DFT results

With r²SCAN+rVV10, we obtain for monoclinic HfMn2Se4 (P2/c, #13) a magnetization M of 0.0 μB/atom.
Calculations on CoNb4SiTe4 (Ibam) with optB88-vdW yield a mass density of 6.90 g/cm3, a signed distance to the hull of all other phases (positive above) of 78 meV per atom and a DOS at the Fermi level of 0.26 per eV per atom.
With r²SCAN+D4, we obtain for the (13-41) face of rhombohedral S (elemental sulfur) (R-3, #148) a surface energy γ of 0.2 J/m².
With r²SCAN, we obtain for hexagonal BeNiSi (P-62m, #189) a volume per atom of 10 Å³/atom.
Calculations on TaCoSi2 (Pnma) with r²SCAN yield a formation energy per atom of -0.5 eV/atom.
With r²SCAN, we obtain for Gd2Zn2O5 (Pca21) a magnetization M of 0.0 μB/atom.
Calculations on tetragonal As2Ba5C (I-42d, #122) with r²SCAN yield a computed band-gap energy of 0.1 eV.
Calculations on cubic Ba2O6TeZn (Fm-3m, #225) with r²SCAN+rVV10 yield a mass density of 7.00 g/cm3, a signed distance to the hull of all other phases (positive above) of -59 meV per atom and a cohesive energy of 4.87 eV/atom.
With r²SCAN, we obtain for ScVN2 (R-3m) a formation energy per atom of -1.7 eV/atom.
With r²SCAN, we obtain for the (113) face of tetragonal InV6Zn (P4/mmm, #123) a surface energy γ of 2.1 J/m².
Calculations on triclinic Cu2Se4Sr3 (P-1, #2) (no spin) with r²SCAN yield a computed band-gap energy of 0.0 eV.
With r²SCAN, we obtain for Cu2NbO3 (P6/mmm) a formation energy per atom of -1.6 eV/atom.
With r²SCAN, we obtain for the (11-20) face of wurtzite lithium iodide a surface energy γ of 0.1 J/m².
Calculations on monoclinic CaLuO6V2 (P21, #4) with r²SCAN+U yield a mass density of 6.32 g/cm3 and a signed distance to the hull of all other phases (positive above) of -4 meV per atom.
Calculations on tetragonal Ba2S5W (I4mm, #107) with r²SCAN yield a volume per atom of 28 Å³/atom.
Calculations on Mg4Mn3Ga3Ge2 (P-6m2) with r²SCAN yield a formation energy per atom of 0.0 eV/atom.
With r²SCAN+rVV10, we obtain for orthorhombic CuF6Pd2 (Pbca, #61) a mass density of 6.16 g/cm3, a signed distance to the hull of all other phases (positive above) of 8 meV per atom and a cohesive energy of 3.60 eV/atom.
Calculations on tetragonal NiSn6V2 (I4/mcm, #140) with r²SCAN yield a volume per atom of 20 Å³/atom.
With HSE, we obtain for PdGeS3 (Pnnm) a computed minimum vertical gap between the valence and conduction bands of 2.44 eV.
Calculations on tetragonal Br4MgRb2 (I4/mmm, #139) with AFQMC on cohesion (with the RPA's size correction) yield an E_coh (AFQMC) of 3.18 eV/atom and a correlation share of E_coh of 27 %.
With r²SCAN, we obtain for monoclinic O5RuY2 (P21/c, #14) a mass density of 5.95 g/cm3, a signed distance to the hull of all other phases (positive above) of 63 meV per atom and a cohesive energy of 6.44 eV/atom.
With r²SCAN, we obtain for monoclinic Ba6Si (P21/m, #11) a highest magnetic moment on any atom of 0.09 μ_B, a spontaneous magnetization of 0.00 T, a spin polarization ratio at the Fermi energy (absolute value) of 0.00 % and an E(lowest non-FM order) − E(FM) of -21 meV per magnetic atom.
Calculations on rhombohedral Zn3As2 (trizinc diarsenide) (R-3, #148) with HSE yield a computed band-gap energy of 0.7 eV. In experiments on Zn3As2 (I41/acd), the band gap is 1.0 eV.
With HSE, we obtain for orthorhombic HNaO4SiZn (P212121, #19) a computed band-gap energy of 5.4 eV.